First-principles data

compound, symmetry, method, remark, result, measured
HgMnS2, P-4m2, r2SCAN+rVV10, -, largest site-resolved magnetic moment 4.11 Bohr magnetons; saturation magnetisation μ_0M_s 0.00 T; energy advantage of parallel spin alignment over the best alternative arrangement -105 meV per magnetic atom, -
KNa2MgP, P4/nmm, r2SCAN, -, mean atomic volume 30.2 Å³/atom, -
Na2CuP, Cmcm, r2SCAN, -, mean atomic volume 19.5 Å³/atom, volume 20.05 Å³/atom (diffraction)
Os2Ir7C, P-6m2, r2SCAN, -, TD-DFT reflectivity R at λ = 58.4 nm 31.8 %; TD-DFT reflectivity R at λ = 30.4 nm 2.59 %; 1/α at 58.4 nm (TDDFT) 3.6 nm; 1/α at 30.4 nm (TDDFT) 14.4 nm, -
Li6ZnO4, P42/nmc, r2SCAN+rVV10, without LO-TO splitting, ω_max(Γ) 702 cm-1, -
RbZnVO4, Pna21, r2SCAN, -, formation energy from the elements -2.31 eV per atom, -
KPd3ZnS2, R-3m, PBE, -, net magnetization 0.00 μB/atom, -
SnS2, P-31c, r2SCAN+rVV10, -, net magnetization 0.00 μB/atom, -